Simulation summary

With PET-OMat-S (machine-learned potential), we obtain for ordered Ga0.5Al0.5As0.5Sb0.5 (space group R3m) (at a pressure of 1 GPa) a volume of 26 Å^3/atom.

With r2SCAN+D4, we obtain for MgSiAs2 (space group Pna21) a volume of 23 Å^3/atom.

Calculations on ZrSi3O8 (space group C2) with HSE06@PBE yield a computed direct band gap of 6.973 eV.

With PBE, we obtain for WGeV (space group I4mm) a computed electronic band gap of 0.0 eV.

With PBE0, we obtain for Bi2PbHfO6 (space group R-3) (at a pressure of 3 GPa) a computed direct band gap of 2.995 eV.

With PBEsol, we obtain for WO3 (space group P4/nmm) a calculated density of 6.907 g cm⁻³, a lattice parameter along the a axis of 5.338 angstrom and a cell parameter along the c axis of 3.913 angstrom. In the lab, it shows a = 5.25, c = 3.915 Å (α (tetragonal), phase stable 720 to 900 C). In the lab, WO3 (P21/c) shows a density of 7.1369 g/cm³ (specific gravity).

With AM05, we obtain for L12 TiPt3 (space group Pm-3m) (-2.4% biaxial strain in the (001) plane) a computed electronic band gap of 0.0 eV.

With HSE06@PBE, we obtain for Rb2PbSnI6 (space group P4/mmm) (constrained to the Cs2PbSnI6 lattice) a computed electronic band gap of 1.3 eV.

Calculations on Tb6Co2Sn (space group Immm) with PBE yield a volume of 25 Å^3/atom.

Calculations on Na3V6N11 (space group P4bm) (-3% uniaxial strain along [100], other dimensions held) with r2SCAN+D3(BJ) yield a CBM effective mass of 2.02 m₀.

Calculations on TaNb2Ru9 (space group Cmmm) with PBEsol yield a volume of 14 Å^3/atom.

With SevenNet-l3i5 (machine-learned potential), we obtain for Sr2MgWO6 (space group I4/m) (-1% uniaxial strain along [001]) an energy difference ΔE with respect to the unstrained lattice of 0.626 meV per atom and a uniaxial stress (tension positive) of -1.581 GPa.

Calculations on PbTiO3 (space group P4/mbm) with revPBE (remark: doubtful: it includes the strain energy of another functional's geometry) yield an energy difference ΔE with respect to the Pm-3m phase of 0.04 meV per atom.

Calculations on ordered Hf1.5Zr1.5GeO8 (space group C2) with PBEsol (remark: doubtful: it includes the strain energy of another functional's geometry) yield a ΔE_f of -3.2 eV/atom.

Calculations on Li2CdSiTe4 (space group I-4) (+4.5% shear strain between [100] and [001]) with PBE yield an average nearest-neighbour interatomic distance of 2.640 angstrom, a shortest bond length from Te to its first coordination sphere of 2.537 angstrom and a maximum first-shell Te–neighbour separation r_max of 2.870 angstrom.

With LDA (VWN), we obtain for LaCuOSe (space group P4/nmm) (ε_biax = -1% in the (110) plane) a computed electronic band gap of 1.4 eV. Measurements on unstrained LaCuOSe (P4/nmm) find a band gap of 2.8 eV (powder, diffuse reflectance absorption edge).

With LDA, we obtain for KNO3 phase IV (space group Pnma) a volume of 14 Å^3/atom. In experiments on it, the volume is 15.96 Å³/atom (298 K, diffraction).

Calculations on BiAlO3 (space group R3m) (ε_biax = +2.4% in the (0001) plane) with MACE-MPA-0 (machine-learned potential) yield a volume of 12 Å^3/atom.

With PBEsol, we obtain for PbFeO2 (space group P4/mmm) an incompressibility of 122 GPa.

Calculations on Mg3InAlO6 (space group R3m) with SevenNet-0 (machine-learned potential) (remark: without LO-TO splitting) yield a highest optical phonon frequency at Γ of 732 cm^-1.

Calculations on Ge2SiC (space group P3m1) (at a pressure of 4 GPa) with LAK yield a volume of 18 Å^3/atom.

With LDA, we obtain for Au (space group Fm-3m) a D(E) averaged from about 0.2 eV below to about 0.2 eV above E_F of 0.286 states/eV per atom and an average Fermi velocity of 13.30 10⁵ m/s.

Calculations on Sn7Ge3Si2 (space group P3m1) (-1.6% uniaxial strain along [1-100]) with GFN1-xTB (tight binding) yield a volume of 29 Å^3/atom.

With r2SCAN, we obtain for ordered HfSe0.5Te1.5 (space group P3m1) (remark: doubtful: it includes the strain energy of another functional's geometry) a ΔE_f of -0.9 eV/atom.

Calculations on an isolated sheet of Mo3S5Te with PBE (remark: doubtful) yield a conduction band minimum below the vacuum level of 3.7 eV.

Calculations on Sr2YInTe5 (space group Cmc21) with PBE yield a transverse sound velocity v_t of the polycrystalline aggregate of 1.713 km s⁻¹ and a Θ_D (elastic) of 173.8 K.

With PBE, we obtain for K3Re2OBr10 (space group I4/mmm) (-2% uniaxial strain along [001]) a net magnetization of 0.2 μ_B/atom.

Calculations on MnCl2 (space group C2/m) with LDA yield a volume of 20 Å^3/atom.

With PBE+D3(BJ), we obtain for InB5N4P2 (space group Amm2) (at 4.5 GPa) a D(E) averaged from about 0.4 eV below to about 0.4 eV above E_F of 0.074 states/eV per atom.

Calculations on HfSnO4 (space group Pmma) with PBEsol yield a volume of 20 Å^3/atom.

Calculations on KBaI3 (space group P4/mbm) with PBE (remark: without LO-TO splitting) yield a highest optical phonon frequency at Γ of 123 cm^-1.

With PBE, we obtain for Cu5CoSn2 (space group Pmm2) a volume of 14 Å^3/atom.